Simulation summary

We ran PBEsol on a Bi-for-Si substitution in tetragonal MgAg2SiS4 (I-42m) (1 in 4) and found that its calculated maximum gap around the Fermi energy is 0.993 eV and its calculated E_LUMO − E_HOMO is 0.000 eV.

We ran r2SCAN on a S-for-O substitution in orthorhombic CsO (Cmce) (1 in 16) and found that its calculated maximum gap around the Fermi energy is 2.211 eV and its calculated E_LUMO − E_HOMO is 2.211 eV.

When a neutral P self-interstitial in orthorhombic Rb2PdP2 (Cmcm) (30-atom cell) is calculated with HSE06, the calculated maximum gap around the Fermi energy is 1.041 eV, the calculated E_LUMO − E_HOMO is 1.041 eV, the net magnetic moment of the simulation cell (spin only) is 1 Bohr magnetons and the max. atomic spin moment ms is 0.233 Bohr magnetons.

When the neutral Al vacancy (site 1 of 5) in orthorhombic GaAl5P3As3 (Pmm2) (24-atom cell) is calculated with HSE06, the calculated maximum gap around the Fermi energy is 1.266 eV and the calculated E_LUMO − E_HOMO is 0.000 eV.

We ran PBEsol on the neutral H interstitial in cubic LiBa4Ta3O12 (Im-3m) (40-atom cell) and found that its calculated maximum gap around the Fermi energy is 2.798 eV and its calculated E_LUMO − E_HOMO is 0.000 eV.

We ran r2SCAN on a Li-for-Zn substitution (site 1 of 2) in trigonal CdHgZnSe3 (P3m1) (1 in 6) and found that its calculated maximum gap around the Fermi energy is 0.525 eV and its calculated E_LUMO − E_HOMO is 0.000 eV.

When beta-Zn2V2O7 (C2/m) is calculated with r2SCAN, the calculated maximum gap around the Fermi energy is 2.308 eV and the calculated E_LUMO − E_HOMO is 2.308 eV.

When Sb substituting for Se in Ba3SeF3 (R-3) (1 in 4) is calculated with HSE06, the calculated maximum gap around the Fermi energy is 0.479 eV, the calculated E_LUMO − E_HOMO is 0.232 eV, the net magnetic moment of the simulation cell (spin only) is 1 Bohr magnetons and the max. atomic spin moment ms is 0.021 Bohr magnetons.

We ran HSEsol on a neutral Si vacancy in Li2SiO3 (Cmc21) (36-atom cell) and found that its calculated maximum gap around the Fermi energy is 4.189 eV, its calculated E_LUMO − E_HOMO is 1.981 eV, its net magnetic moment of the simulation cell (spin only) is 2 Bohr magnetons and its max. atomic spin moment ms is 0.804 Bohr magnetons.

When alpha-TeO2 is calculated with mBJ, the calculated maximum gap around the Fermi energy is 3.833 eV and the calculated E_LUMO − E_HOMO is 3.833 eV. When it is measured, the optical gap is 3.69 eV (from a Tauc plot for an indirect gap, at room temperature, by diffuse reflectance, on a powder).

When the neutral P vacancy (site 4 of 8) in monoclinic In4Ga3AlP8 (Pm) (32-atom cell) is calculated with r2SCAN, the calculated maximum gap around the Fermi energy is 0.381 eV and the calculated E_LUMO − E_HOMO is 0.000 eV.

When a Br-for-Se substitution in tetragonal Cu2CdGeSe4 (1 in 16) is calculated with HSE06 (remark: doubtful), the calculated maximum gap around the Fermi energy is 0.392 eV. In the lab, undoped Cu2CdGeSe4 (α, stannite type, I-42m) shows a band gap of 1.2 eV.

When Ag2MnSnS4 (I-4) is calculated with r2SCAN+rVV10, the calculated maximum gap around the Fermi energy is 1.050 eV and the calculated E_LUMO − E_HOMO is 1.050 eV. Experiment gives Ag2MnSnS4 (monoclinic) a band gap of 2.0 eV.

When the neutral K vacancy in monoclinic K2TeBr4I2 (C2/m) (36-atom cell) is calculated with HSE06, the calculated maximum gap around the Fermi energy is 2.345 eV and the calculated E_LUMO − E_HOMO is 0.000 eV.

When the neutral F vacancy (5-fold site) in tetragonal Rb2CrF5 (P4/mmm) (32-atom cell) is calculated with WC (remark: doubtful), the calculated maximum gap around the Fermi energy is 0.466 eV.

We ran HSE06 on an As-for-P substitution (site 2 of 2) in orthorhombic GaBP2 (Pmc21) (1 in 16) and found that its calculated maximum gap around the Fermi energy is 0.925 eV and its calculated E_LUMO − E_HOMO is 0.925 eV.

When a Cl-for-F substitution in trigonal Rb2ZrF6 (P-3m1) (1 in 18) is calculated with HISS, the calculated maximum gap around the Fermi energy is 8.167 eV and the calculated E_LUMO − E_HOMO is 8.167 eV.

We ran HSE06 on the neutral O vacancy in triclinic V2OF4 (P-1) (28-atom cell) and found that its calculated maximum gap around the Fermi energy is 2.355 eV, its calculated E_LUMO − E_HOMO is 2.355 eV, its net magnetic moment of the simulation cell (spin only) is 18 Bohr magnetons and its max. atomic spin moment ms is 2.378 Bohr magnetons.

When an Ir-for-Ge substitution in tetragonal GeS2 (I-42d) (1 in 10) is calculated with DD-RSH-CAM (remark: doubtful: the run may have ended in a false, metastable or unconverged electronic or spin state), the calculated maximum gap around the Fermi energy is 0.843 eV and the calculated E_LUMO − E_HOMO is 0.000 eV. In the lab, undoped GeS2 (phase not stated) shows a band gap of 3.4 eV.

When Fr2KYBr6 (Fm-3m) is calculated with DD-r2SCANH, the calculated maximum gap around the Fermi energy is 6.920 eV and the calculated E_LUMO − E_HOMO is 6.920 eV.

When a neutral N self-interstitial in tetragonal Zr2N2O (I4/mmm) (25-atom cell) is calculated with HSE06, the calculated maximum gap around the Fermi energy is 2.225 eV, the calculated E_LUMO − E_HOMO is 2.225 eV, the net magnetic moment of the simulation cell (spin only) is 1 Bohr magnetons and the max. atomic spin moment ms is 0.436 Bohr magnetons.

When a Se-for-O substitution (site 1 of 3) in thortveitite-type Ca2As2O7 (1 in 21) is calculated with r2SCANh (remark: doubtful: the cell's symmetry or starting geometry may have kept it from a lower structure), the calculated maximum gap around the Fermi energy is 3.081 eV and the calculated E_LUMO − E_HOMO is 3.081 eV.

When pseudowollastonite-type SrSiO3 is calculated with GW (G₀W₀@r2SCAN), the calculated maximum gap around the Fermi energy is 7.312 eV and the calculated E_LUMO − E_HOMO is 7.312 eV.

We ran HSE06 on Au substituting for Cd (next to 1 S and 3 Te) in Cd3Zn5S2Te6 (Cm) (1 in 6) and found that its calculated maximum gap around the Fermi energy is 0.826 eV and its calculated E_LUMO − E_HOMO is 0.000 eV.